Calculated properties

1. TaSbO5 in I4mm, at 3 GPa: PBE (remark: doubtful) calculated energy gap 2.05 eV
2. RbCsGeF6 in P3m1: vdW-DF calculated energy gap 5.30 eV
3. Mg3ZnO4 in Pm-3m: PBEsol0 calculated energy gap 4.83 eV
4. WS2 in P63/mmc, -1% biaxial strain in the (0001) plane: PBE+D3(BJ) lowest optical phonon frequency at Γ (imaginary shown as negative) 30.65 cm-1, relative permittivity ε_r (electronic contribution, averaged over directions) 11.54, long-wavelength refractive index n_∞ averaged over polarisation directions 3.397; vs expt.: unstrained WS2 (3R, R3m): electronic permittivity = 19 (in the basal plane, 298 K, derived from reflectance at 0.83 um); unstrained WS2 (layered, uniaxial, P63/mmc): refractive index = 2.44 (at 1550 nm, along c, spectroscopic ellipsometry)
5. TiSn3S8 in R-3m: PBEsol+SOC calculated energy gap 0.51 eV
6. Cd2Zn2S3Se in R3m, +3% uniaxial strain along [0001], other dimensions held: SevenNet-0+D3(BJ) (machine-learned potential) E_strained − E_unstrained 7.006 meV atom⁻¹, σ (uniaxial, tension positive) 3.220 GPa
7. Sn4S7Se in Pm, +1.5% uniaxial strain along [100]: HSE06@PBE calculated energy gap 1.43 eV
8. rutile-type calcium chloride, at 6 GPa: SCAN conduction-band effective mass 0.78 m0
9. alpha-cadmium sulfate in Pmn21: SevenNet-0 (machine-learned potential) atomic volume 13.1 A^3/atom; vs expt.: volume = 12.12 Å³/atom (diffraction)
10. Li3SbTe4 in Pm-3m: PBE electronic density of states near the Fermi level (within about 0.2 eV) 0.582 states/eV per atom
11. Sc2TaNbO8 in P2, -2.4% uniaxial strain along [100]: PBEsol atomic volume 11.5 A^3/atom
12. InBP2 in P3m1: PET-MAD-S 1.6 (machine-learned potential) arithmetic mean of the Voigt and Reuss shear moduli 48.34 GPa, VRH Young's modulus 122.9 GPa, elastic stiffness constant C11 135.6 GPa, elastic stiffness constant C12 47.93 GPa, elastic stiffness constant C13 54.13 GPa, elastic stiffness constant C33 254.2 GPa
13. Sr2ZrSnO6 in I4/m, -0.75% biaxial strain in the (001) plane: PBEsol atomic volume 13.4 A^3/atom
14. Ge8SSe4Te3 in Pm, +4.5% uniaxial strain along [010], other dimensions held: LDA hole effective mass m_h* harmonically averaged over directions 0.463 m0
15. ideal beta-cristobalite germanium dioxide, -2% biaxial strain in the (110) plane: HSE06@PBE calculated energy gap 4.52 eV; vs expt.: unstrained GeO2 (rutile, P42/mnm): band gap = 4.68 eV (10 K, optical absorption)
16. α-tin monoxide, +1% biaxial strain in the (001) plane: PBE+D3(BJ) strain along the (001) plane normal -0.682 %